DFT results

AlBN₂ in P3m1, No. 156 | GW (G0W0 from PBE) | calculated band gap: 5.70 eV
ClIIn₂ in Amm2, No. 38 | rVV10 | hole mass (harmonic mean over directions): 0.338 m_e
AgCuS (silver copper sulfide) in Pnma, No. 62, uniaxial strain ε = +0.5% along [010] | PBE (remark: doubtful) | mean electron mass: 0.98 electron masses
ZnSiO3 in Ibam, started as C2/c | r2SCAN (remark: doubtful: it includes the strain energy of another functional's geometry) | energy relative to the Ibam structure: 0.010 meV/atom
Cl₄GePb in R-3m, No. 166 | GLLB-SC (remark: doubtful) | hole mass (harmonic mean over directions): 1.423 m_e
Rh2CoZn5 in P-1 | PBE | net moment: 0.00 μB per atom
W-Sn compound WSn₂ in P6₄22, No. 181 | PBE | shear modulus (Hill average): 65.89 GPa | Young's modulus (Hill average): 169.1 GPa | elastic constant C11: 214.6 GPa | elastic constant C12: 70.11 GPa | elastic constant C13: 91.16 GPa | elastic constant C33: 243.9 GPa
W-Ni compound W₂Ni in Fm-3m, No. 225 | LDA | energy of formation: 0.78 eV per atom
Cu-Al compound Cu₃Al in P4/mmm, No. 123, uniaxial strain ε = -4.5% along [001] | PBE (remark: without LO-TO splitting) | top optical phonon: 288 cm⁻¹
TaNbP₂ (tantalum niobium phosphide) in Imm2, No. 44 | PBEsol | volume: 15.5 Å³ per atom
RbPbIClBr in Pmmm | LDA | hole mass (harmonic mean over directions): 0.095 m_e | shear modulus (Hill average): 8.95 GPa | Young's modulus (Hill average): 24.38 GPa
Sb in Pm-3m | PBEsol | volume: 28.7 Å³ per atom [experimental value: volume 31.55 Å³/atom (diffraction)]
Ge₄SSe₂Te in Pm, No. 6, uniaxial ε_[010] = +1%, ε⊥ = 0 | rev-vdW-DF2 | hole mass (harmonic mean over directions): 0.638 m_e | energy relative to the unstrained cell: 0.546 meV/atom | uniaxial stress, positive in tension: 0.822 GPa
BaSrFeBiO6 in F-43m, +1.2% biaxial strain in the (001) plane | PBEsol (remark: not the ground state) | calculated band gap: 0.00 eV
Al₂CNTi₄ in P-3m1, No. 164, biaxial ε∥ = -1%, (0001) plane | PBEsol | calculated band gap: 0.00 eV
2H-CuInO₂ | PBE | lattice constant a: 3.360 Å | lattice constant c: 11.64 Å | density: 6.138 g/cm³ | mean distance to the nearest neighbour: 1.938 Å
CaO₆SrTiZr in P-42₁m, No. 113 | LDA | density: 5.029 g/cm³ | mean distance to the nearest neighbour: 2.068 Å | lattice constant a: 5.480 Å | lattice constant c: 7.977 Å
HfSnS₄ (hafnium tin sulfide) in P-3m1, No. 164 | LDA | calculated band gap: 0.71 eV
O₄SiZr in R-3m, No. 166, under 4 GPa | PBE | change in volume: -4.008 %
Sr₂TiHfO₆ (strontium titanium hafnium oxide) in Amm2, No. 38, biaxial ε∥ = +2%, (001) plane | PET-OMAD-S+D3(BJ) (machine-learned potential) | volume: 13.0 Å³ per atom
body-centered cubic Pt | EAM (force field) | volume: 15.0 Å³ per atom [experimental value: Pt (Fm-3m): volume 15.09 Å³/atom (diffraction)]
PtSTe in Cm, No. 8 | PBE | volume: 22.8 Å³ per atom
BrCsF in I4/mmm, No. 139 | PBE | mean electron mass: 1.50 electron masses
Pb₂ZrTiO₆ (lead zirconium titanium oxide) in P4mm, No. 99 | LDA | calculated smallest direct gap: 1.946 eV
Mo2SeTe3 in P3m1 | PBE | mean electron mass: 0.48 electron masses
Mo-Ga compound Mo₂Ga in P6₃/mmc, No. 194 | PET-MAD-S 1.6 (machine-learned potential) | shear modulus (Hill average): 29.98 GPa | Young's modulus (Hill average): 85.52 GPa | elastic constant C11: 268.9 GPa | elastic constant C12: 212.2 GPa | elastic constant C13: 93.66 GPa | elastic constant C33: 405.9 GPa
β-Ge3N4 in P63/m, started as P63/m | MACE-MPA-0 (machine-learned potential) | volume: 12.7 Å³ per atom
BaSr₂Ti₃O₉ (barium strontium titanium oxide) in P-3m1, No. 164, biaxial ε∥ = -2%, (0001) plane | MACE-MPA-0 (machine-learned potential) | energy relative to the unstrained cell: 11.96 meV/atom | mean in-plane stress, positive in tension: -7.836 GPa
Cd₄SSeTe₂ in Pm, No. 6, under 0.5 GPa | HSE06@PBE | calculated smallest direct gap: 0.786 eV
PdPtSi₂ (palladium platinum silicide) in P2₁/m, No. 11, uniaxial strain ε = -1% along [010] | PBEsol | calculated band gap: 0.00 eV
O₃S₃Sc₄ in P2/m, No. 10 | SevenNet-l3i5 (machine-learned potential) | lowest optical phonon at the zone centre (negative if imaginary): -177.1 cm⁻¹
Al₂As₂InP in I-4m2, No. 119, under 1 GPa | PBEsol | hole mass (harmonic mean over directions): 0.208 m_e